Rb2CO3 [P21/c]
functional: HSEsol
unit-cell edge length a: 5.812 Å
b: 9.914 Å
lattice constant c: 7.463 Å
angle between the a and c axes: 97.03 °

chalcopyrite copper gallium sulfide
functional: DFT-PBE
E_f: -0.58 eV per atom

Li1 Mg1 O4 V1 [No. 63]
functional: HSE06+D3
ε_inf: 3.31

chalcopyrite AGSe, at the r²SCAN equilibrium geometry
functional: LAK
calculated energy band gap: 1.25 eV
expt.: band gap 1.83 eV

bismuth tellurochloride [No. 186]
functional: DFT-r2SCAN
binding energy per atom relative to free atoms: 2.65 eV per atom

Bi2MnTe4 [R-3m]
functional: r²SCAN+D4
shear modulus (isotropic average): 17.4 GPa
effective isotropic Young modulus Y: 43.8 GPa
isotropic transverse contraction ratio: 0.256
elastic stiffness c11: 68.8 GPa
elastic stiffness c12: 22.7 GPa
elastic stiffness c13: 17.3 GPa

zirconium germanate [No. 88]
functional: optB88-vdW
shear modulus (isotropic average): 89.7 GPa
effective isotropic Young modulus Y: 236 GPa
isotropic transverse contraction ratio: 0.315
elastic stiffness c11: 390 GPa
elastic stiffness c12: 167 GPa
elastic stiffness c13: 130 GPa

iridium triantimonide [No. 204]
functional: BLYP
compressional wave velocity vp: 4.23 km/s
transverse sound velocity: 2.52 km/s
θD: 275 K
expt.: longitudinal speed of sound 4675 m/s (skutterudite, 298 K, ultrasonic), transverse speed of sound 2717 m/s (skutterudite, 298 K, ultrasonic), Debye temperature 303 K (skutterudite)